Calculated properties

* SnSe2 (space group #166): HSE06+D3 theoretical direct band gap 1.459 eV [observed: SnSe2 (CdI2 type (C6), P-3m1): smallest direct gap = 1.62 eV (direct transition, optical absorption)]
* Sr2Sc2O5 (space group P4/mmm), -1% uniaxial strain along [100]: DD-RSH-CAM theoretical direct band gap 4.823 eV
* orthorhombic-I ZrO2 (space group #61), (001) biaxial strain, ε = -0.8%: evGW0@PBEsol theoretical direct band gap 5.685 eV [observed: unstrained ZrO2 (monoclinic, P21/c): smallest direct gap = 5.3 eV (electron energy loss spectroscopy)]
* InGaN2 (space group Pmc21): LDA theoretical direct band gap 0.477 eV [observed: In0.5Ga0.5N (alloy, wurtzite, P63mc): band gap = 1.75 eV (film, 295 K, optical absorption)]
* C14N2H6SeS (space group #1), under 6 GPa pressure: ωB97X theoretical direct band gap 6.484 eV
* CsRbTeSe (space group #156): sX-LDA theoretical direct band gap 1.591 eV
* Sn2Ge2SeTe3 (space group Pm), +0.8% uniaxial strain along [010]: HSE06 theoretical direct band gap 0.870 eV
* C6H12N2S4Sn (space group #15): r2SCAN+rVV10 theoretical direct band gap 3.091 eV
* C6H14Cl2N2O2Zn (space group #2), under 3 GPa pressure: RS-DDH theoretical direct band gap 7.298 eV
* Ba2Al2O5 (space group #123), under 5 GPa pressure: vdW-DF2 theoretical direct band gap 1.407 eV
* LaZnPO (space group #166): PBEsol theoretical direct band gap 1.158 eV [observed: LaZnPO (P4/nmm): band gap = 1.5 eV (approximate)]
* TiAs2O6F2 (space group #164): HSE06+D3 theoretical direct band gap 4.285 eV, reciprocal of the direction-averaged inverse hole effective mass 2.026 m0
* ZnO2 (space group Pa-3): GLLB-SC theoretical direct band gap 4.279 eV
* RbAuS2O8 (space group #2): GW (G₀W₀@HSE06) theoretical direct band gap 5.691 eV
* AgGaGeSe4 (space group #82): r2SCANh theoretical direct band gap 2.282 eV [observed: Ag0.5Ga0.5Ge0.5Se2 (alloy, I-42d): band gap = 2.01 eV (UV-Vis diffuse reflectance)]
* rhombohedral BaBiO3 (space group #148), ε_[0001] = -1%, uniaxial: HSE06 theoretical direct band gap 2.066 eV, elastic strain energy 0.826 meV atom⁻¹, uniaxial tensile stress (negative in compression) -1.359 GPa
* C16H11ClO (space group #1), (001) biaxial strain, ε = +1%: HSE06+D3(BJ) theoretical direct band gap 3.068 eV, reciprocal of the direction-averaged inverse hole effective mass 2.742 m0
* Al6P4SbAs (space group #21): B3LYP theoretical direct band gap 2.423 eV
* GaN (space group #160), in the AlN lattice: MVS theoretical direct band gap 3.059 eV [observed: unstrained GaN (P63mc): band gap = 3.39 eV (300 K)]
* Rb2SrCdAs2 (space group #115): HSEsol theoretical direct band gap 1.086 eV
* Mg6Te5Se (space group #12), ε_[010] = -3.6%, uniaxial: PBEsol theoretical direct band gap 0.729 eV
* Cu2CrSe4 (space group #121), ε_[001] = -1%, uniaxial: r2SCANh theoretical direct band gap 1.008 eV
* Cd3HgS2Se2 (space group #160): HSE06 theoretical direct band gap 1.173 eV
* α-WO3 (space group #129), under +1.5% shear between [001] and [100]: GAM theoretical direct band gap 0.613 eV [observed: unstrained WO3 (P21/c): smallest direct gap = 3.5 eV (direct optical gap, photoelectrochemical)]
* BaSb3 (space group #14): evGW@r2SCAN theoretical direct band gap 1.155 eV
* Sr2TeSeV4O16 (space group #12), under 3 GPa pressure: r2SCAN theoretical direct band gap 1.553 eV
* Mg2CdZnO4 (space group P3m1), +1.2% biaxial strain in the (0001) plane: PBEsol theoretical direct band gap 0.766 eV
* HfZrPdS6 (space group #1), (010) biaxial strain, ε = +2%: HSEsol theoretical direct band gap 1.592 eV
* Pb3ZnS4 (space group Pmm2): MS0 theoretical direct band gap 0.768 eV
* PtS (space group P42/m), -1% biaxial strain in the (100) plane: OFR2 theoretical direct band gap 0.304 eV [observed: unstrained PtS (P42/mmc): band gap = 0.64 eV (thermal gap)]
* BaSrCa2Se8 (space group #89): M08-SO theoretical direct band gap 3.833 eV
* C5H14ClN3 (space group #14): PBEsol+D3(BJ) theoretical direct band gap 4.507 eV